DFT results

With GAM, we obtain for LiIrSe2 in P-3m1 (remark: doubtful) a total (electronic + ionic) dielectric constant of 21.9.
Calculations on hexagonal NbZr5C2N4 in P-6m2 with PET-OMAD-S (machine-learned potential) yield a Hill-averaged shear modulus GH of 141.4 GPa, a Young's modulus E in the Hill approximation of 350.9 GPa, a C11 of 425.5 GPa, a C12 of 140.4 GPa, a C13 of 105.6 GPa and a C33 of 478.1 GPa.
In experiments on WS2 (P63/mmc), the highest zone-centre phonon is 438 cm⁻¹ (at 300 K, by infrared reflectance, on a pressed pellet). With PET-OMAD-S+D3(BJ) (machine-learned potential), we obtain for rhombohedral tungsten disulfide (+3% shear strain between [1-100] and [11-20]) (remark: without LO-TO splitting) a top zone-centre optical mode of 433 cm⁻¹.
With WC, we obtain for MAX-phase niobium gallium carbide (remark: doubtful: it includes the strain energy of another functional's geometry) a formation energy per atom of -0.61 eV per atom.
Calculations on orthorhombic Sn3Rh5 in Cmmm with HSE yield a formation energy per atom of -0.60 eV per atom.
With MS-B86bl, we obtain for hexagonal VScB4 in P6/mmm an average DOS within approximately ±0.2 eV of the Fermi level of 0.205 states/eV per atom.
With HISS, we obtain for tetragonal ordered TaVW0.5Mo0.5 in P4mm a volume per atom of 15.5 Å3/atom.
Calculations on orthorhombic NiCuHf2 in Amm2 with r²SCAN+rVV10 yield an average DOS within approximately ±0.2 eV of the Fermi level of 0.886 states/eV per atom and a Fermi velocity averaged over the Fermi surface of 2.393 10⁵ m/s.
Calculations on tetragonal ordered Cs0.5Li0.5GaS2 in I-4 with HSE yield a calculated band gap of 3.18 eV.
Calculations on Mo2IrSi3 in P4/mmm with GGA-PBEsol yield an average DOS within approximately ±0.2 eV of the Fermi level of 0.610 states/eV per atom.
With GGA-PBEsol, we obtain for triclinic HfSnSiGeO7 in P1 (remark: without LO-TO splitting) a top zone-centre optical mode of 918 cm⁻¹.
Calculations on rhombohedral IrAuSe2 in R-3m with GGA-PBEsol yield a C13 of 89.74 GPa, a C33 of 285.9 GPa, a C44 of 13.88 GPa, a polycrystalline Poisson's ratio ν (Hill average) of 0.377, an isotropic aggregate VP of 3.761 km/s and a speed of sound (shear waves, polycrystal) of 1.670 km/s.
As measured, SnPt (P63/mmc) has a volume of 19.81 Å³/atom (diffraction). With HSE, we obtain for NiAs-type SnPt a volume per atom of 20.1 Å3/atom.
With GFN1-xTB (tight binding), we obtain for Al4PAs3 in Pm a frequency of the lowest Γ-point optical mode (negative values denote imaginary frequencies) of 45.96 cm⁻¹.
Calculations on cubic AgW3 in Pm-3m with GGA-PBEsol yield an electrical resistivity at 300 K of 12.3 micro-ohm cm.
Calculations on Cd2HgZnTeSe2S in Pm with Stillinger-Weber (force field) yield a speed of sound (shear waves, polycrystal) of 2.076 km/s and a ΘD (elastic) of 229.9 K.
Calculations on tetragonal Ir2TaV5 in P-4m2 with r²SCAN yield a volume per atom of 14.1 Å3/atom.
With GGA-PBEsol, we obtain for La2AgAu in R-3m a volume per atom of 29.1 Å3/atom.
With GGA-PBEsol, we obtain for monoclinic lithium hydrogen selenide in Cc a total (electronic + ionic) dielectric constant of 5.5.
Calculations on orthorhombic AlIn2BP4 in Amm2 with HSE yield a calculated band gap of 0.99 eV.
Calculations on rhombohedral ordered Mg0.4Cd0.6S in R-3m with GW (G0W0 from r²SCAN) yield a calculated band gap of 1.87 eV.
With HISS+SOC, we obtain for tetragonal CuZnTeF in P4/nmm a volume per atom of 16.4 Å3/atom.
With r²SCAN+SOC, we obtain for tetragonal HgCd2LaSi in I4mm an average DOS within approximately ±0.2 eV of the Fermi level of 0.264 states/eV per atom.
Experimentally, CsO4Cl (F-43m) has a volume of 21.01 Å³/atom (diffraction). Calculations on cubic CsO4Cl with r²SCAN yield a volume per atom of 20.3 Å3/atom.
With HSE, we obtain for tetragonal ordered Hg0.125Cd0.125Zn0.75Se in P-42m a calculated band gap of 1.80 eV.
Calculations on tetragonal CsCl2 in I4/mmm (-1% uniaxial strain along [100]) with HSE yield a calculated minimum direct band gap of 3.364 eV.
With HSE, we obtain for cubic RhIrFeGe in F-43m an average DOS within approximately ±0.2 eV of the Fermi level of 0.531 states/eV per atom, a spin polarisation near the Fermi level of -71.40 % and a maximum spin magnetic moment on a single atom of 3.569 μ_B.
Calculations on tetragonal CuAsO4 in I-4 with r²SCAN yield an a of 5.635 Å, a lattice constant c of 4.841 Å, a D_calc of 4.373 g/cm3 and a mean nearest-neighbour distance of 1.730 Å.
Calculations on rhombohedral PbSi6C2Ge5 in R3m with r²SCAN yield a frequency of the lowest Γ-point optical mode (negative values denote imaginary frequencies) of 40.33 cm⁻¹.
With rVV10, we obtain for monoclinic C2MgN2S2 in P2_1/c a volume per atom of 17.8 Å3/atom.
Calculations on Co6ZnGaSn4 in P6/mmm with optB86b-vdW (remark: doubtful: it includes the strain energy of another functional's geometry) yield a formation energy per atom of -0.06 eV per atom.
Calculations on rhombohedral ordered In0.25Al0.75As0.25Sb0.75 in R3m with HSE yield a speed of sound (shear waves, polycrystal) of 2.650 km/s and a ΘD (elastic) of 285.6 K.